Computed values

r2SCAN gives Zr4Rh7Ge6 in Im-3m a cell volume per atom of 15.9 A^3/atom.

r2SCAN+rVV10 gives RbAlSi in C2/m a cell volume per atom of 31.0 A^3/atom.

PBE+U predicts that LiFe2OF5 in Cm has a cell volume per atom of 12.5 A^3/atom.

r2SCAN+rVV10 gives dicopper trioxide in Fdd2 a cell volume per atom of 9.6 A^3/atom.

r2SCAN predicts that ZrNi4Si2 in P42/mnm (treated as non-magnetic) has a cell volume per atom of 12.5 A^3/atom.

r2SCAN gives KAgBi2Se4 in R-3m a cell volume per atom of 27.6 A^3/atom.

r2SCAN gives Fe6NiPd in R-3m a cell volume per atom of 12.2 A^3/atom.

PBE predicts that LiY3Mg3Al2 in P-62m has a cell volume per atom of 24.0 A^3/atom.

r2SCAN predicts that BaCu4CdO4 in C2221 has a cell volume per atom of 15.6 A^3/atom.

HSEsol gives potassium enneachloroditungstate(III) in P63/m a cell volume per atom of 25.7 A^3/atom. Experiment gives K3W2Cl9 (P63/m) a volume of 25.86 Å³/atom (diffraction).

r2SCAN+rVV10 predicts that Sr2Mn3As2O2 in I4/mmm has a cell volume per atom of 17.4 A^3/atom.

r2SCAN gives ScCuAuSi2 in I-4m2 (treated as non-magnetic) a cell volume per atom of 16.0 A^3/atom.